{"formula": "phosphorus", "case": "atomically thin sheet, biaxial in-plane strain ε = +0.8%", "xc": "revPBE", "computed E_g [eV]": 1.09}
{"formula": "rhombohedral Re1 S1 Se1", "sg": "R3m", "xc": "PBE+D3(BJ)", "mass density [g/cm3]": 9.132, "mean nearest-neighbour (NN) spacing [angstrom]": 2.436, "lattice parameter a [angstrom]": 3.126, "c lattice constant [angstrom]": 19.16, "average distance from the Re site to its 6 nearest neighbors [angstrom]": 2.472}
{"formula": "tetragonal ordered W0.75Mo0.25O3", "sg": "I4mm", "xc": "rev-vdW-DF2", "remark": "doubtful", "electron effective mass [m0]": 0.24}
{"formula": "cubic strontium tungsten molybdenum oxide (Sr2WMoO6)", "sg": "Fm-3m", "xc": "LAK", "average DOS within approximately ±0.2 eV of the Fermi level [states/eV per atom]": 0.157, "highest spin magnetic moment among all atomic sites [μ_B]": 2.043}
{"formula": "Rb2KScF6", "sg": "I4/m", "xc": "optB86b-vdW", "remark": "doubtful: it includes the strain energy of another functional's geometry", "ΔE_f [eV atom⁻¹]": -3.47}
{"formula": "cubic lead vanadium tin oxide (PbV2SnO6)", "sg": "Fm-3m", "xc": "LDA", "average DOS within approximately ±0.2 eV of the Fermi level [states/eV per atom]": 0.349, "spin polarization ratio near the Fermi energy [%]": 9.73, "highest spin magnetic moment among all atomic sites [μ_B]": 0.313}
{"formula": "orthorhombic Al1 B1 N2", "sg": "Pmm2", "xc": "LDA", "computed minimum direct energy gap [eV]": 2.703}
{"formula": "orthorhombic strontium zirconium titanium oxide (Sr2ZrTiO6)", "sg": "Amm2", "xc": "mBJ", "hole effective mass (harmonic mean over directions) [m0]": 1.642}
{"formula": "trigonal ordered GaSe0.75S0.25", "sg": "P3m1", "xc": "PET-OMAD-S+D3(BJ) (machine-learned potential)", "cell volume per atom [Å³/atom]": 22.2}
{"formula": "tetragonal ordered InP0.5As0.5", "sg": "P-4m2", "xc": "GFN1-xTB (tight binding)", "remark": "without LO-TO splitting", "highest-frequency Γ mode without LO–TO splitting [1/cm]": 327}
{"formula": "Pt", "sg": "Fm-3m", "xc": "LDA", "average DOS within approximately ±0.2 eV of the Fermi level [states/eV per atom]": 1.717, "mean magnitude of the group velocity on the Fermi surface [10⁵ m/s]": 4.498, "Hill shear modulus [GPa]": 68.08, "Young's modulus (Voigt–Reuss–Hill average) [GPa]": 190.2, "elastic stiffness c11 [GPa]": 381.6, "elastic stiffness c12 [GPa]": 271.6, "experiment": "shear modulus = 60.9 GPa (fcc), Young's modulus = 173 GPa (293 K, 99.9% Pt), C11 = 346.7 GPa (fcc, 298 K), C12 = 250.7 GPa (fcc, 298 K)"}
{"formula": "hexagonal Al1 B5 N6", "sg": "P-62m", "case": "uniaxial strain ∥ [1-100]: -3%", "xc": "PBE+D3(BJ)", "remark": "doubtful", "electron effective mass [m0]": 0.71}
{"formula": "trigonal Mo2 S7 Se1 W2", "sg": "P3m1", "case": "under biaxial strain of -0.5% in the (0001) plane", "xc": "PBE+D3(BJ)", "lattice strain perpendicular to the (0001) planes [%]": 0.179}
{"formula": "K6FeBi5", "sg": "Pmmn", "xc": "PBE", "computed gap between occupied and unoccupied bands at the sampled k-points (may overestimate the band gap, reported as 0 below 0.1 eV) [eV]": 0.00}
{"formula": "tetragonal potassium indium selenide (KInSe2)", "sg": "I-42d", "case": "under biaxial strain of -2% in the (001) plane", "xc": "PBEsol+D3(BJ)", "electron effective mass [m0]": 0.28}
{"formula": "FeSb2S4", "sg": "Pnma", "case": "at 9 GPa", "xc": "PBEsol", "remark": "doubtful", "lattice parameter a [angstrom]": 10.53, "unit-cell edge length b [angstrom]": 3.542, "c lattice constant [angstrom]": 12.76, "mass density [g/cm3]": 5.970, "mean nearest-neighbour (NN) spacing [angstrom]": 2.296, "minimum first-shell coordination distance d_min of Fe [angstrom]": 2.142, "experiment": "FeSb2S4 (berthierite, Pnma) at ambient pressure: density = 4.64 g/cm³; FeSb2S4 (orthorhombic berthierite, Pnma): a = 11.385, b = 3.765, c = 14.147 Å (Pnma setting, powder XRD, on the paper's own axes)"}